DFT results

Crystal, Space group, Case, measured, Theory, Remark, Result
Co3NiAg2Sb8, Cm, -, -, PBEsol, -, mean separation ⟨d⟩ between cobalt and its 8 closest neighbors 2.658 Å; mean separation ⟨d⟩ between nickel and its 8 closest neighbors 2.678 Å
CaAu2In2, I4/mmm, "(100) surface, 6.5 Å film", -, HSE06, doubtful: it includes the strain energy of another functional's geometry, γ_surf 0.7 J m-2
La2Ti2O7 (lanthanum dititanate), "C2/m, no. 12", "(110) slab, 5.8 Å thick", -, r²SCAN, -, γ_surf 0.9 J m-2
Ba2CuO2F, "R-3m, no. 166", "neutral Va_O defect, supercell size: 42 atoms", -, PBEsol, -, computed largest energy gap near the Fermi level 1.244 eV; computed HOMO-LUMO gap 1.244 eV
IrSnS4, "P2/m, no. 10", -, -, optB88-vdW, "doubtful: the cells may differ in a second way, such as a distortion that only some of them made, so their differences needn't come from the stated change", computed energy gap 0.0 eV
La2Cu5PdAl, "Cm, no. 8", -, -, PBEsol, doubtful: the cell and its end members may not have kept one structure, La2Pd6Al–La2Cu6Al mixing energy (P-3m1 endmembers as reference) 8.381 meV/atom
SrRuAlO6, "P312, no. 149", "neutral Sr_i defect, 27-atom supercell, referenced to the pure elements", -, PBEsol, -, formation energy -4.6 eV
SrHgO2, R-3m, -, SrHgO2 (P3221): volume 20.14 Å³/atom (diffraction), MACE-MPA-0+D3(BJ) (machine-learned potential), -, volume per atom 21 Å^3/atom